Simulation summary

Within DFT (PBEsol), a neutral H interstitial in Pd4Au2Ag [P1] (28-atom cell) is found to have a near-Fermi-level density of states (DOS, window half-width ≈ 0.4 eV) of 0.952 states/eV per atom.
Within LDA (VWN), Rh₂Ni₃(0001) [No. 166] (10.3 Å film) (remark: doubtful: it includes the strain energy of another functional's geometry) is found to have an E_surf of 2.65 J/m².
Within r2SCAN+D3(BJ)-ATM, Bi_Se (site 3 of 3) in ZrSe₃ (zirconium triselenide) [No. 11] (4.17% Bi) is found to have a theoretical HOMO-LUMO gap of 0.000 eV.
Mg₃YCu₃ [No. 176] was studied in PET-MAD-S 1.6 (machine-learned potential), where its Voigt–Reuss–Hill shear modulus equals 20.28 GPa, its E_VRH equals 53.75 GPa, its elastic modulus C11 equals 60.81 GPa, its elastic modulus C12 equals 33.51 GPa, its elastic modulus C13 equals 53.05 GPa and its elastic modulus C33 equals 104.0 GPa.
Within r2SCAN meta-GGA, Ti₄CrGa₃(100) [No. 139] (6.4 Å film) is found to have a near-Fermi-level density of states (DOS, window half-width ≈ 0.2 eV) of 1.020 states/eV per atom.
Within HSE06 hybrid DFT, the (001) surface of InGaAl2O6 [C2/c] (10.4 Å film) is found to have an E_surf of 1.06 J/m².
Within DFT (PBEsol), ordered In₁.₅Ga₂.₅C₃ [No. 6] is found to have a near-Fermi-level density of states (DOS, window half-width ≈ 0.4 eV) of 0.087 states/eV per atom.
Measurements on BaAgSb (P63/mmc) find a volume of 30.99 Å³/atom (diffraction). Within PET-MAD-S 1.6 (machine-learned potential), BaAgSb [I41md] is found to have a cell volume per atom of 32.0 Å3/atom.
Within LAK, neutral Si_Ag (site 2 of 4) in CaAg₄Al₈Si [No. 99] (28-atom cell, from the pure elements) (remark: doubtful: it includes the strain energy of another functional's geometry) is found to have a formation energy E_f of -0.14 eV.
Al_Ga (site 2 of 2) in ordered Sc₀.₅Ga₀.₅N [No. 8] (1 in 8) was studied in r2SCAN meta-GGA, where its lattice constant a equals 11.40 Å, its b-axis length equals 3.376 Å, its lattice parameter c equals 6.065 Å, its ⟨d⟩ from the doped site to its 4 NNs equals 1.930 Å and its per-atom volume change ΔV/V_0 equals -0.402 %.
A neutral Ru vacancy (site 4 of 4) in Ru4IrNiAl6 [P4mm] (48-atom cell) was studied in DFT (PBEsol), where its near-Fermi-level density of states (DOS, window half-width ≈ 0.4 eV) equals 0.522 states/eV per atom.
When BaIrIn2 (Cmcm) is measured, the volume is 25.71 Å³/atom (diffraction). Within r2SCAN+D3(BJ)-ATM, BaIrIn₂ [No. 63] is found to have a cell volume per atom of 25.8 Å3/atom.
Within PET-MAD-S 1.6 (machine-learned potential), Ba₂LiCuAs₂ [No. 38] is found to have a formation energy of -0.95 eV atom⁻¹.
Within DFT (PBEsol), SbGaO3 [Cm] is found to have a directional harmonic mean hole mass ⟨1/m_h*⟩⁻¹ of 1.389 m₀, a Voigt–Reuss–Hill shear modulus of 41.63 GPa, an E_VRH of 106.7 GPa, a Poisson's ratio (Hill) of 0.281, a polycrystalline longitudinal elastic wave velocity v_l of 4.711 km/s and a transverse wave speed c_T in a polycrystalline solid of 2.600 km/s.
A neutral Ba vacancy in Ba2LaNbO6 [P21/c] (40-atom cell) was studied in r2SCAN+rVV10, where its maximum site-projected spin moment equals 0.532 μB.
In_Mo in Mo₃S₄ [No. 148] (1 in 12) was studied in r2SCAN meta-GGA, where its lattice constant a equals 9.409 Å, its lattice parameter c equals 10.93 Å, its ⟨d⟩ from the doped site to its 10 NNs equals 2.876 Å and its per-atom volume change ΔV/V_0 equals 4.302 %.
Within HISS, a (110) film of Ni4Zn (about 12 Å thick ({210} on the underlying cubic axes), with Cu for the outermost Ni) is found to have a theoretical band-gap energy of 0.00 eV.
Within r2SCAN meta-GGA, Mn_Ni in Ba₂NiBiO₆ [No. 225] (1 in 4) is found to have a near-Fermi-level density of states (DOS, window half-width ≈ 0.4 eV) of 0.147 states/eV per atom, a near-E_F spin polarization of 0.49 %, a net μ_spin per cell of 2.949 μB and a maximum site-projected spin moment of 2.749 μB.
Within v2-sregTM, the (001) surface of Ce2Ni2Sn [Immm] (3.9 Å film) is found to have a near-Fermi-level density of states (DOS, window half-width ≈ 0.2 eV) of 1.466 states/eV per atom, a near-E_F spin polarization of 77.90 % and a maximum site-projected spin moment of 1.047 μB.
Within DFT (PBEsol), PdAu₃In(110) [No. 63] (8.0 Å film) is found to have an E_surf of 1.34 J/m².
Within mBEEF, Ag₂TlBiCl₆ [No. 146] is found to have a theoretical widest band gap in the vicinity of the Fermi level of 3.076 eV and a theoretical HOMO-LUMO gap of 3.076 eV.
Within r2SCAN meta-GGA, neutral V_Pt (12-fold site) in CoPt₄Ni₃Si₄ [No. 6] (24-atom cell) is found to have an average outward displacement of the defect's nearest neighbors of -0.104 Å and a largest displacement magnitude among host-lattice atoms of 0.190 Å.
ordered HfTe₁.₅Se₂.₅ [No. 6] was studied in HSE06 hybrid DFT, where its theoretical band-gap energy equals 0.00 eV.
Within r2SCAN meta-GGA, LaIrIn₂(001) [No. 63] (16.3 Å film) is found to have an E_surf of 1.12 J/m².
A neutral Cu vacancy (site 1 of 3) in Sr2Cu4Ga3Sn [P-4m2] (30-atom cell, from the pure elements) was studied in DFT (PBEsol), where its formation energy E_f equals 0.64 eV.
Within M05-2X, neutral V_Te (site 2 of 2) in Cd₂Zn₅S₅Te₂ [No. 160] (42-atom cell) is found to have a theoretical widest band gap in the vicinity of the Fermi level of 3.310 eV and a theoretical HOMO-LUMO gap of 3.310 eV.
Within rev-vdW-DF2, NbW₃Se₇Te [No. 156] is found to have a near-Fermi-level density of states (DOS, window half-width ≈ 0.4 eV) of 0.272 states/eV per atom.
Y₃GaSi₃(010) [No. 44] (10.4 Å film) was studied in DFT (PBEsol), where its E_surf equals 1.68 J/m².
A (101̄0) thin film of Y₃Rh₂Au₃ (about 12 Å thick (on the ordered crystal's own axes), with Co for the outermost Rh) was studied in HISS, where its workfunction equals 3.29 eV.
Within PBEsol+SOC, KEuPdO₃ [No. 12] is found to have a maximum site-projected spin moment of 6.065 μB and a maximum absolute m_orb over all atomic sites of 0.883 μB.
The (112̄0) facet of CsBr₃ (cesium tribromide) [No. 166] (6.4 Å film) was studied in r2SCAN+D3(BJ)-ATM+SOC, where its electron affinity equals 4.37 eV.
Within r2SCAN meta-GGA, Y₃PtZn₂(112̄0) [No. 164] (9.8 Å film) is found to have a near-Fermi-level density of states (DOS, window half-width ≈ 0.2 eV) of 0.613 states/eV per atom.